Compound, Symmetry, System, observed, Functional, Remark, Result
NbVO4, "Cmmm, No. 65", -, -, r2SCAN meta-GGA, -, density of states within about 0.2 eV of the Fermi energy 0.406 states/eV per atom; degree of spin polarisation around E_F 82.21 %; highest spin moment of any atom 1.635 μ_B
NiIrSi2, "Pmn21, No. 31", -, -, WC, -, density of states within about 0.2 eV of the Fermi energy 0.176 states/eV per atom
Pb2BiVO6, P4/mmm, -, -, PBE+rVV10L+U, not the ground state, density of states within about 0.2 eV of the Fermi energy 0.054 states/eV per atom; degree of spin polarisation around E_F 9.04 %; highest spin moment of any atom 1.033 μ_B
WReS2Se2, P-6m2, +2.25% biaxial strain in the (0001) plane, -, rev-vdW-DF2, -, density of states within about 0.2 eV of the Fermi energy 0.542 states/eV per atom; strain energy E_s 10.06 meV atom⁻¹; direction-averaged in-plane stress σ_ip (positive for tension) 3.482 GPa
InAg, "P3m1, No. 156", "(0001) biaxial strain, ε = +1.6%", -, SCAN, "doubtful: the k-mesh, or the interpolation on it, may be too coarse", density of states within about 0.2 eV of the Fermi energy 0.326 states/eV per atom
TaZrSiGe, "Pmm2, No. 25", -, -, DFT (PBEsol), -, density of states within about 0.2 eV of the Fermi energy 0.442 states/eV per atom
Ta3MoVC5, R3m, +0.5% biaxial strain in the (11-20) plane, -, DFT (PBE), -, density of states within about 0.2 eV of the Fermi energy 0.453 states/eV per atom; strain energy E_s 1.058 meV atom⁻¹; direction-averaged in-plane stress σ_ip (positive for tension) 3.185 GPa
NbN (niobium nitride), "P-62m, No. 189", -, -, DFT (PBE), -, density of states within about 0.2 eV of the Fermi energy 0.141 states/eV per atom
face-centered cubic molybdenum, -, -, -, DFT (PBE), -, density of states within about 0.2 eV of the Fermi energy 1.319 states/eV per atom; average electron speed at the Fermi level 5.244 10⁵ m/s
TlCu2Lu, "Fm-3m, No. 225", -, -, PBE+D3(BJ), -, density of states within about 0.2 eV of the Fermi energy 0.304 states/eV per atom; average electron speed at the Fermi level 7.989 10⁵ m/s
BiP6, C2/m, -, -, DFT (PBEsol), -, density of states within about 0.2 eV of the Fermi energy 0.404 states/eV per atom
TaV, Cmmm, -, -, DFT (PBE), -, density of states within about 0.2 eV of the Fermi energy 1.714 states/eV per atom; average electron speed at the Fermi level 3.879 10⁵ m/s
Zn3Sb2 (trizinc diantimonide), "Pn-3m, No. 224", P = 3 GPa, -, DFT (PBEsol), doubtful, density of states within about 0.2 eV of the Fermi energy 0.256 states/eV per atom
TaP (tantalum phosphide), "P-6m2, No. 187", P = 2.5 GPa, -, WC, -, density of states within about 0.2 eV of the Fermi energy 0.144 states/eV per atom
L12 Pb3La, "Pm-3m, No. 221", -, -, PBE+D3, -, density of states within about 0.2 eV of the Fermi energy 0.625 states/eV per atom; polycrystalline shear modulus in the Voigt-Reuss-Hill approximation 20.60 GPa; Hill-averaged Young's modulus 54.31 GPa; single-crystal elastic constant C11 68.11 GPa; single-crystal elastic constant C12 40.66 GPa; single-crystal elastic constant C44 27.04 GPa
fcc lithium, -, -, Li (Im-3m): plasma energy = 6.4 eV (by fitting optical data), r2SCAN+rVV10, -, density of states within about 0.2 eV of the Fermi energy 0.458 states/eV per atom; average electron speed at the Fermi level 8.767 10⁵ m/s; ħω_p (directional average) 6.901 eV; direction-averaged ρλ 9.578 10⁻¹⁶ Ω m²
NbVCN, "R3m, No. 160", lattice parameters set to TaNbCN values, -, DFT (PBE), -, density of states within about 0.2 eV of the Fermi energy 0.482 states/eV per atom; average electron speed at the Fermi level 4.044 10⁵ m/s
NiPd, "R-3m, No. 166", -, -, revTPSS, -, density of states within about 0.2 eV of the Fermi energy 1.303 states/eV per atom; average electron speed at the Fermi level 3.154 10⁵ m/s; degree of spin polarisation around E_F -73.40 %; highest spin moment of any atom 0.808 μ_B
NbVS4, "I-4m2, No. 119", -, -, DFT (PBEsol), -, density of states within about 0.2 eV of the Fermi energy 0.493 states/eV per atom; relative energy E_rel (reference: Cmmm structure) 77.24 meV atom⁻¹
CuSn3O4, P4/mmm, -, -, rev-vdW-DF2, -, density of states within about 0.2 eV of the Fermi energy 0.461 states/eV per atom; degree of spin polarisation around E_F -17.81 %; highest spin moment of any atom 0.224 μ_B
MnP-type FeP, Pnma, +3.38% shear strain between [010] and [001], -, DFT (PBE), doubtful, density of states within about 0.2 eV of the Fermi energy 0.236 states/eV per atom
Nb4HfC2N3, "R-3m, No. 166", -, -, DFT (PBEsol), -, density of states within about 0.2 eV of the Fermi energy 0.410 states/eV per atom
Ru (ruthenium), "Fm-3m, No. 225", -, -, DFT (PBEsol), -, density of states within about 0.2 eV of the Fermi energy 1.012 states/eV per atom
Co2CaCO, "Fmmm, No. 69", -, -, DFT (PBE), -, density of states within about 0.2 eV of the Fermi energy 0.479 states/eV per atom
Cu3Co2, "R-3m, No. 166", "(0001) biaxial strain, ε = +0.5%", -, DFT (PBE), -, density of states within about 0.2 eV of the Fermi energy 0.871 states/eV per atom; degree of spin polarisation around E_F -61.33 %; highest spin moment of any atom 1.668 μ_B; strain energy E_s 0.685 meV atom⁻¹; direction-averaged in-plane stress σ_ip (positive for tension) 1.817 GPa
Al6Cu3Pt, "Pm, No. 6", uniaxial strain ε = +2% along [001], -, DFT-LDA, -, density of states within about 0.2 eV of the Fermi energy 0.273 states/eV per atom
TiHfCN, P4/mmm, -0.8% uniaxial strain along [001], -, DFT (PBEsol), -, density of states within about 0.2 eV of the Fermi energy 0.297 states/eV per atom; average electron speed at the Fermi level 6.586 10⁵ m/s; strain energy E_s 1.313 meV atom⁻¹; uniaxial tensile stress (negative in compression) -4.998 GPa
Sn2Ni3Mn3, "Amm2, No. 38", "(001) biaxial strain, ε = -2.4%", -, vdW-DF-C09, -, density of states within about 0.2 eV of the Fermi energy 0.848 states/eV per atom; degree of spin polarisation around E_F -3.96 %; highest spin moment of any atom 2.154 μ_B
ReSnS4, "P3m1, No. 156", -, -, rev-vdW-DF2, -, density of states within about 0.2 eV of the Fermi energy 0.435 states/eV per atom; degree of spin polarisation around E_F 71.72 %; highest spin moment of any atom 0.769 μ_B
VNbN2, "Pmm2, No. 25", "(001) biaxial strain, ε = +1.6%", -, DFT (PBE), -, density of states within about 0.2 eV of the Fermi energy 0.128 states/eV per atom; strain energy E_s 10.80 meV atom⁻¹; direction-averaged in-plane stress σ_ip (positive for tension) 10.71 GPa
face-centered cubic platinum, -, -, "shear modulus = 61 GPa (polycrystal, 291 K, pure, cast), Young's modulus = 173 GPa (293 K, 99.9% Pt), C11 = 346.7 GPa (single crystal, 300 K), C12 = 250.7 GPa (cubic, single crystal)", vdW-DF-C09, -, density of states within about 0.2 eV of the Fermi energy 1.792 states/eV per atom; average electron speed at the Fermi level 4.299 10⁵ m/s; polycrystalline shear modulus in the Voigt-Reuss-Hill approximation 56.95 GPa; Hill-averaged Young's modulus 160.0 GPa; single-crystal elastic constant C11 333.4 GPa; single-crystal elastic constant C12 252.5 GPa
SnWSe4, "P-6m2, No. 187", "(0001) biaxial strain, ε = -1.2%", -, DFT-LDA, -, density of states within about 0.2 eV of the Fermi energy 0.392 states/eV per atom; strain energy E_s 3.149 meV atom⁻¹; direction-averaged in-plane stress σ_ip (positive for tension) -1.761 GPa